NdCo9Si4 (I4/mcm) by DFT-r2SCAN -> density of states at the Fermi level 0.38 per eV per atom
MgAuZn11 (C2/m) by DFT-r2SCAN -> formation enthalpy 0.0 eV atom⁻¹
rhombohedral Pd$_2$Cu$_2$Sb (R$\bar{3}$m) by DFT-r2SCAN -> interband ε$_2$ at 0.5 eV 35, interband ε$_2$ at 0.75 eV 27, interband ε$_2$ at 1 eV 16, interband ε$_2$ at 1.25 eV 12, interband ε$_2$ at 1.5 eV 9.4, interband ε$_2$ at 2 eV 7.3
rhombohedral Y$_4$PdZn$_2$Al (R$\bar{3}$m) by DFT-r2SCAN -> zz component of the Pd electric-field-gradient tensor in its principal axis system 2.26 ×10²¹ V/m², palladium electric field gradient (EFG) asymmetry parameter 0.00, absolute value of eQV_zz/h at the palladium nucleus 36.0 MHz, highest ν$_{NQR}$(Pd) 10.8 MHz, zz component of the Zn electric-field-gradient tensor in its principal axis system 0.38 ×10²¹ V/m², zinc electric field gradient (EFG) asymmetry parameter 0.00
orthorhombic Ti$_3$MoGa (Cmcm) by DFT-r2SCAN -> ρ × λ (worst axis) 23.8 ×10⁻¹⁶ Ω m²
LaAu2GaAl (I-4m2) by DFT-r2SCAN -> 5d orbital population per La atom (occupied states) 2.1, La 5d-band center vs. E$_F$ (occupied states) -2.37 eV, 4f orbital population per La atom (occupied states) 0.2, La 4f-band center vs. E$_F$ (occupied states) -1.81 eV, 5d orbital population per Au atom (occupied states) 9.5, Au 5d-band center vs. E$_F$ (occupied states) -5.30 eV
hexagonal TaRhIr (P6$_3$/mmc), 193Ir Mössbauer spectrum by DFT-r2SCAN -> isomer shift (IS) at the Ir site relative to Ir metal 0.48 mm/s
monoclinic Na$_3$La$_2$PuSe$_6$ (C2/m) by r2SCAN+rVV10 -> unsigned on-site spin magnetic moment (Pu, w/ SOC) 4.65 μB, net spin magnetisation including spin-orbit coupling 4.86 μB per formula unit
FeIr3 (Pmmm), 193Ir Mössbauer spectrum by DFT-r2SCAN -> ⟨δ⟩ relative to Ir metal 0.31 mm/s
Ce3Au3Sb4 (I-43d) by DFT-HSE06 -> calculated energy gap 0.9 eV; vs measured: band gap = 0.07 eV (polycrystal, optical reflectivity)
tetragonal CoRuGa$_2$ (P4/mmm) by DFT-r2SCAN -> slope of ln(magnetic moment) vs. ln(volume) 3.37, bulk modulus 193 GPa
TlSr2Cu2AmO7 (Pmm2) by DFT-r2SCAN -> cell volume per atom 14 Å3/atom
TiFeAl2 (F-43m) by DFT-r2SCAN -> optical dielectric constant (real part, 633 nm) 2.8, imaginary part of the dielectric constant at a wavelength of 633 nm 24
triclinic VO(SO$_4$) (P$\bar{1}$) by r2SCAN+U -> DOS effective mass m$_d$* of the conduction band 10 m_e, effective DOS N$_c$ (T = 300 K) 8e+20 cm^-3, energy of the next same-spin conduction band above the lowest conduction band 0.03 eV, spin splitting between the conduction band edges 0.78 eV, m$_h$* (DOS) 10 m_e, effective density of states in the valence band at 300 K 8e+20 cm^-3
monoclinic Zr$_2$CoSi$_2$ (C2/m) by DFT-r2SCAN -> C11 297 GPa, C12 120 GPa, C13 75.4 GPa, C22 265 GPa, C23 89.2 GPa, C33 312 GPa
monoclinic K$_2$SnBr$_6$ by r2SCAN+rVV10 -> bromine 4p band centre (filled states only, valence band top at zero) -1.15 eV